Simulation summary

| Crystal | Space group | System | Theory | Remark | Result | expt. |
|---|---|---|---|---|---|---|
| CoPt₄Zn | P4/mmm, No. 123 | - | hybrid DFT (HSE06) | - | average volume per atom 15 A^3/atom | - |
| BN | F-43m | +1.6% biaxial strain in the (110) plane | PET-MAD-S 1.6 (machine-learned potential) | - | strain energy 9.069 meV per atom; average of the two in-plane principal stresses (tension taken as positive) 14.91 GPa | - |
| cubic rubidium magnesium trichloride | - | +0.5% (110) biaxial strain | r²SCAN+D4 | - | strain energy 0.288 meV per atom; average of the two in-plane principal stresses (tension taken as positive) 0.368 GPa | - |
| Th₂NBiO | P3m1, No. 156 | - | DFT (PBEsol) | - | elastic constant C33 177.6 GPa; elastic constant C44 74.79 GPa; isotropic Poisson ratio (VRH) 0.300; longitudinal sound velocity vl (polycrystalline) 4.141 km/s; speed of sound (shear waves, polycrystal) 2.213 km/s; Debye temperature from elastic constants 264.8 K | - |
| ScGaAl₂N₄ | P4̄2m, No. 111 | +1.5% (001) biaxial strain | DFT (r2SCAN) | - | average volume per atom 12 A^3/atom | - |
| MgZn₃Se₃Te | Amm2, No. 38 | (001) in-plane biaxial strain of +3%, no out-of-plane cell relaxation | DFT (r2SCAN) | - | calculated electronic band gap 1.6 eV | - |
| Sc₄La₃BiO₁₂ | P1, No. 1 | +1% (001) biaxial strain | DFT (PBEsol) | - | softest optical mode frequency at q = 0 (negative if unstable) 46.05 cm-1; relative permittivity εr (electronic contribution, averaged over directions) 5.327; mean long-wavelength refractive index 2.308 | - |
| ZnN₆ | P2₁/c, No. 14 | +0.5% (100) biaxial strain | r²SCAN+D3(BJ) | - | lattice constant a 3.436 Å; b lattice parameter 16.19 Å; c 7.346 Å; crystallographic density Dx 2.615 g/cm^3; ⟨dNN⟩ 1.278 Å; minimum distance from Zn to its nearest neighbors 1.976 Å | ZnN6 (P21/c): a = 3.459, b = 16.261 Å (experimental cell quoted from ICSD 430428, on the paper's own axes) |
| Nb₅Ni | Cmmm, No. 65 | at a pressure of 10 GPa | DFT (r2SCAN) | - | average volume per atom 16 A^3/atom | Nb5Ni (Fd-3m) at ambient pressure: volume = 16.44 Å³/atom (diffraction) |
| TaPt₃Zn₂ | P4/mmm, No. 123 | - | r²SCAN+D3(BJ)-ATM | - | DOS within ~0.2 eV of EF 0.341 states/eV per atom | - |
| Ta₃Ir | Pm3̄n, No. 223 | - | DFT (PBEsol) | without LO-TO splitting | highest optical phonon frequency at Γ 277 cm-1 | - |
| LiZn2GaAl | I-4m2 | - | hybrid DFT (HSE06) | without LO-TO splitting | highest optical phonon frequency at Γ 261 cm-1 | - |